Computed values

orthorhombic MnB2 (Cmmm, orthorhombic) was studied in PBEsol (remark: not the ground state), where its electronic density of states near the Fermi level (within about 0.4 eV) equals 0.357 states/eV per atom, its degree of spin polarisation around EF equals -4.25 % and its highest spin moment of any atom equals 1.702 μ_B. Experiment gives MnB2 (P6/mmm) an ordered moment of 2.6 μB (powder, for Mn, neutron diffraction).
Mg4Cu3AgSb4 (P-43m) was studied in HSE06, where its electronic density of states near the Fermi level (within about 0.4 eV) equals 0.086 states/eV per atom.
Within LDA, triclinic Hf2Zr4Ga3N3 (P1, triclinic) is found to have an electronic density of states near the Fermi level (within about 0.4 eV) of 0.378 states/eV per atom.
Within r²SCAN, orthorhombic BaInZnGa2 (F222, orthorhombic) is found to have an electronic density of states near the Fermi level (within about 0.4 eV) of 0.312 states/eV per atom and a maximum phonon frequency at Γ (simulation cell) of 197.7 1/cm.
YSi (P21/m) was studied in LDA, where its electronic density of states near the Fermi level (within about 0.4 eV) equals 0.542 states/eV per atom.
Within HSE06, monoclinic La3Fe2Au2 (C2/m, monoclinic) (remark: doubtful: a missing or small moment may come from starting with too little spin, or none) is found to have an electronic density of states near the Fermi level (within about 0.4 eV) of 0.626 states/eV per atom.
Within BLYP, tetragonal ordered Hf0.5Zr0.5TaV2Ge2 (I4mm, tetragonal) is found to have an electronic density of states near the Fermi level (within about 0.4 eV) of 0.494 states/eV per atom.
monoclinic Mg6IrRh2Cu3 (C2/m, monoclinic) (at 3 GPa) was studied in PBEsol, where its electronic density of states near the Fermi level (within about 0.4 eV) equals 0.329 states/eV per atom.
Within PBEsol, orthorhombic Fe3Co2 (Fmmm, orthorhombic) is found to have an electronic density of states near the Fermi level (within about 0.4 eV) of 0.934 states/eV per atom, a degree of spin polarisation around EF of -38.70 % and a highest spin moment of any atom of 2.588 μ_B.
Within HISS, monoclinic ordered Ba0.5Sr0.5Au2AgZn2 (C2/m, monoclinic) is found to have an electronic density of states near the Fermi level (within about 0.4 eV) of 0.302 states/eV per atom.
Within PBEsol, hexagonal Ta2VN3 (P-62c, hexagonal) is found to have an electronic density of states near the Fermi level (within about 0.4 eV) of 0.288 states/eV per atom, a Hill shear modulus of 183.2 GPa, an isotropic Young's modulus in the Voigt–Reuss–Hill (VRH) scheme of 460.1 GPa, a stiffness matrix element C11 of 532.9 GPa, a stiffness matrix element C12 of 230.9 GPa and a stiffness matrix element C13 of 155.4 GPa.
Within rVV10, trigonal ordered Hf0.2Ti0.8S0.6Se1.4 (P3m1, trigonal) is found to have an electronic density of states near the Fermi level (within about 0.4 eV) of 0.394 states/eV per atom, a Hill shear modulus of 22.67 GPa, an isotropic Young's modulus in the Voigt–Reuss–Hill (VRH) scheme of 56.52 GPa, a stiffness matrix element C11 of 109.6 GPa, a stiffness matrix element C12 of 25.41 GPa and a stiffness matrix element C13 of 16.25 GPa.
Within PBEsol, tetragonal CoRuPd4Al6 (I4/mmm, tetragonal) is found to have an electronic density of states near the Fermi level (within about 0.4 eV) of 0.330 states/eV per atom, a Hill shear modulus of 75.18 GPa, an isotropic Young's modulus in the Voigt–Reuss–Hill (VRH) scheme of 198.1 GPa, a maximum phonon frequency at Γ (simulation cell) of 366.1 1/cm, a Poisson's ratio from the Hill-averaged bulk and shear moduli of 0.317 and a speed of sound (longitudinal, polycrystalline) of 6.047 km/s.
theta-MnN (I4/mmm) (+1.6% biaxial strain in the (001) plane) was studied in optPBE-vdW, where its electronic density of states near the Fermi level (within about 0.4 eV) equals 0.469 states/eV per atom, its highest spin moment of any atom equals 3.147 μ_B, its E_strain equals 6.400 meV/atom and its average in-plane stress (tensile positive) equals 6.462 GPa. Experiment gives unstrained MnN (theta-MnN, tetragonally distorted NaCl type, I4/mmm) an ordered moment of 3.3 μB (for Mn, 300 K, neutron powder diffraction).
Ge2Sn2Si3C (Amm2) was studied in r²SCAN, where its electronic density of states near the Fermi level (within about 0.4 eV) equals 0.081 states/eV per atom and its maximum phonon frequency at Γ (simulation cell) equals 539.6 1/cm.
Within rev-vdW-DF2, rhombohedral Zr3SnSe8 (R-3m, rhombohedral) is found to have an electronic density of states near the Fermi level (within about 0.4 eV) of 0.233 states/eV per atom.